DFT results

Formula, Symmetry, Case, Functional, Remark, Work function Φ [eV], measured
MoAs(11-20) slab, "P-6m2, No. 187", 6.6 Å film, hybrid DFT (HSE06), -, 4.68, -
Ti2MnTe6, -, sheet, DFT (r2SCAN), -, 4.97, -
MnAl3(100) slab, "P42/mnm, No. 136", 15.5 Å film, DFT (r2SCAN), -, 3.72, -
WRh4Pt4(110) slab, "I4/mmm, No. 139", 11.5 Å film, DFT (r2SCAN), -, 5.11, -
IrRh4, -, "(110) film, about 8 Å thick ({210} on the underlying cubic axes), with Pt for the outermost Rh", DFT (PBEsol), -, 5.18, -
LuIrAl(10-10) slab, "P-62m, No. 189", 6.0 Å film, DFT (r2SCAN), -, 3.53, -
Ru3Co2Ni2(010) slab, "Cm, No. 8", 5.1 Å film, DFT (r2SCAN), doubtful, 4.43, -
Pd4Au3Sn(100) slab, "I4/mmm, No. 139", 4.2 Å film, rev-vdW-DF2, -, 5.16, -
BaCuCrTe3(010) slab, "P21/m, No. 11", 6.3 Å film, DFT (PBEsol), -, 3.72, -
TiCo2Si, -, "(110) film, about 8 Å thick, with Fe for the outermost Co", hybrid DFT (HSE06), -, 4.56, -
Fe6PtNi2, C2/m, "(100) surface, 10.5 Å film", DFT (PBEsol), -, 4.01, -
TaPd2, -, "(001) film, about 12 Å thick", DFT (r2SCAN), -, 5.13, -
Sr2MgAg(110) slab, "P4/mmm, No. 123", 11.1 Å film, hybrid DFT (HSE06), -, 2.61, -
NbGa, I41/amd, "(101) surface, 10.7 Å film", r2SCAN+SOC, -, 3.96, -
Ag2PO4(001) slab, "Fddd, No. 70", 8.9 Å film, DFT-LDA, -, 7.09, -
InNiBi(110) slab, "F-43m, No. 216", 11.2 Å film, DFT (PBEsol), -, 4.28, -
Fe2PtPdNi2(101) slab, "P4/mmm, No. 123", 10.2 Å film, DFT (r2SCAN), -, 4.51, -
IrPtSn4(101) slab, "P4/mmm, No. 123", 11.1 Å film, SCAN+rVV10, -, 4.46, -
V5Ga3(100) slab, "I-4m2, No. 119", 3.6 Å film, r2SCAN+SOC, -, 4.18, -
TiRuO4(001) slab, "P21/c, No. 14", 7.3 Å film, DFT-LDA, -, 5.87, -
Ru2CuAl3, P4/mmm, "(110) surface, 8.6 Å film", r2SCAN+SOC, -, 4.77, -
Sr2Pd2Bi3(100) slab, "C2/m, No. 12", 5.3 Å film, hybrid DFT (HSE06), doubtful, 2.65, -
Sc2Ta3C4, C2/m, "(001) surface, 13.7 Å film", optB88-vdW, -, 2.77, -
TiPt3, I4/mmm, "(100) surface, 9.7 Å film", DFT (r2SCAN), -, 4.74, "TiPt3 (Pm-3m): work function = 5.02 eV (single crystal, (111) face, ultraviolet photoelectron spectroscopy)"
RbTmO2(11-20) slab, "R-3m, No. 166", 3.4 Å film, DFT (PBEsol), -, 2.94, -
VNiGe(010) slab, "P21/m, No. 11", 8.1 Å film, DFT-LDA, -, 4.84, -
Ca5PdAg4(101) slab, "P4/mmm, No. 123", 10.6 Å film, r2SCAN+D3(BJ), -, 3.18, -
Ba2VO4(001) slab, "I4/mmm, No. 139", 6.6 Å film, DFT (PBEsol), -, 1.15, -
Ti4In2C(001) slab, "I41/amd, No. 141", 6.4 Å film, hybrid DFT (HSE06), -, 3.81, -
Mg2Ga2Al3(100) slab, "C2/m, No. 12", 14.2 Å film, vdW-DF-cx, -, 3.75, -
Co2C(001) slab, "Pnnm, No. 58", 7.1 Å film, DFT (PBEsol), -, 5.09, -
Mg2ScPd, F-43m, "(110) surface, 7.1 Å film", v2-sregTM, -, 3.82, -